[evGW0] β-AgI, structure relaxed with r2SCAN+rVV10: calculated least direct gap = 3.37 eV [measured: band gap 2.8 eV (wurtzite, 300 K)]
[G0W0 from r2SCAN, plus r2SCAN's shift by spin-orbit coupling] monoclinic Ag₃VO₄, single point on the r2SCAN geometry: calculated least direct gap = 2.58 eV
[HSE06] Mg1 Ni2 O4 [C2/m, No. 12]: calculated least direct gap = 1.58 eV
[HSE06] B1 Fe1 N1 O1 [Pmc2₁, No. 26]: calculated least direct gap = 2.56 eV
[HSE06] Ba3 N4 Re1 [Pmn2₁, No. 31]: calculated least direct gap = 0.58 eV, calculated band gap with spin-orbit coupling = 0.45 eV
[HSE06] black sodalite (Na₄Al₃Si₃O₁₂): calculated least direct gap = 1.09 eV
[GW (G0W0 from HSE06)] Cu2CdGeTe3Se [Cm]: calculated least direct gap = 0.92 eV
[r2SCAN] As2 O6 Rh1 [C2/m, No. 12]: calculated least direct gap = 1.11 eV
[GW (G0W0 from r2SCAN)] CuAu-ordered CuInTe₂ [P4̄m2, No. 115]: calculated least direct gap = 0.83 eV, calculated band gap with spin-orbit coupling = 0.66 eV, calculated least direct gap with spin-orbit coupling = 0.66 eV [measured: CuInTe2 (I-42d): band gap 0.95 eV; CuInTe2 (chalcopyrite, I-42d): band gap 0.98 eV]
[HSE06] Cs1 F7 Yb2 [Cmmm, No. 65]: calculated least direct gap = 6.50 eV
[GW (G0W0 from r2SCAN)] delafossite CuRhO₂: calculated least direct gap = 2.30 eV, quasiparticle weight at valence top = 0.69, quasiparticle weight at conduction bottom = 0.73, calculated band gap with spin-orbit coupling = 1.82 eV, calculated least direct gap with spin-orbit coupling = 2.30 eV [measured: optical gap 1.9 eV (roughly, at an unstated temperature, by diffuse reflectance, on a powder)]
[G0W0 from PBE] Nd1 O4 V1 [I4₁/amd, No. 141], single point on the r2SCAN geometry (remark: 4f levels left out): calculated least direct gap = 4.94 eV [measured: band gap 3.72 eV (optical absorption)]